First-principles data

Q: What does r2SCAN meta-GGA give for trigonal zirconium titanium tantalum nitride Zr3TiTa16N24 (P312)?
A: The theoretical density is 11.97 g cm⁻³, the energy relative to the most stable decomposition products is 2 meV atom⁻¹, the cohesive energy per atom is 7.47 eV per atom and the density of states at the Fermi energy is 0.04 per eV per atom.

Q: What does DFT (PBEsol) give for the (0001) surface of Hf4O (P-3m1)?
A: The surface energy per unit area is 1.1 J/m^2.

Task: estimate the r2SCAN+rVV10 result for trigonal platinum telluride PtTe5 (P-3m1).
Answer: incompressibility 40 GPa

When BiKP2S6 (P21) is measured, the band gap is 2.3 eV (powder, 295 K, UV-vis diffuse reflectance).
Task: estimate the DD-r2SCANH with spin-orbit coupling result for monoclinic BiKP2S6 (P2_1).
Answer: computed E_gap 2.8 eV

Q: What does Boltzmann equation in PET-MAD, on a structure that the potential relaxed and DFT didn't give for orthorhombic ZnTeO4 (Cmmm) (temperature: 300)?
A: The direction-averaged lattice thermal conductivity at 300 K from the phonon BTE with a machine-learning interatomic potential is 16.09 W/mK, the κL along the highest-κL direction (BTE, MLIP, 300 K) is 26.46 W/mK, the lowest principal lattice thermal conductivity (LTC) at 300 K from a phonon BTE calculation with a machine learning potential (MLP) is 5.26 W/mK, the highest-to-lowest directional ratio of lattice thermal conductivity κl at 300 K obtained by solving the BTE with a machine learning potential (MLP) is 5.03, the MLIP-BTE average κ_lat at 300 K with no isotope scattering is 16.51 W/mK and the mean ratio of phonon linewidth to phonon frequency at 300 K from the Boltzmann equation with MLIP force constants is 1.88 %.

Task: estimate the r2SCAN+U result for rhombohedral tantalum vanadium oxide Ta2V4O9 (R-3c).
Answer: energy relative to the most stable decomposition products 49 meV atom⁻¹

Q: What does Boltzmann equation in PET-MAD, on a structure that the potential relaxed and DFT didn't, with S's mass set to 79 give for rhombohedral Mg13Se7S6 (R-3) (temperature: 300, mass of: S, mass: 79.0)?
A: The orientationally averaged κph at T = 300 K from the BTE with a machine-learned force field and an artificial mass for one element is 3.73 W/mK, the lattice thermal conductivity along the most conductive direction at 300 K from the Boltzmann transport equation (machine-learned potential, atomic mass of one element changed) is 4.19 W/mK, the lowest directional κL at 300 K from the phonon Boltzmann transport equation using a machine-learning interatomic potential, with one element's mass modified is 3.51 W/mK, the lattice thermal conductivity anisotropy ratio κ_max/κ_min at 300 K (BTE, machine-learned potential, one element's mass changed) is 1.19, the average isotopically pure lattice thermal conductivity at 300 K (BTE, machine-learning potential, atomic mass of one element changed) is 3.78 W/mK and the phonon ⟨Γ/ω⟩ at 300 K (MLIP, BTE, modified mass for one element) is 3.28 %.

Task: estimate the rev-vdW-DF2 result for monoclinic MoKOCl5 (C2/m).
Answer: cell volume per atom 27 Å3/atom

Task: estimate the phonons at Γ and the response to a field (r2SCAN) result for CuHgZnInTe4 (I-4) (temperature: 900, bands: hse06, carriers: holes, doping: 19).
Answer: static dielectric constant used in AMSET 15.3 and effective polar optical phonon energy ħω_po 14 meV

Q: What does time-dependent r2SCAN give for cubic W-Re-Ru compound W4Re3Ru (Im-3m)?
A: The TDDFT principal electron energy-loss peak position is 27.0 eV.

Q: What does r2SCAN meta-GGA give for trigonal hafnium tungsten oxide HfW24O50 (P3)?
A: The ΔEf is -2.1 eV per atom.

Q: What does r2SCAN meta-GGA give for trigonal ScAsS (P3m1)?
A: The magnetic moment per atom is 0.0 μB/atom.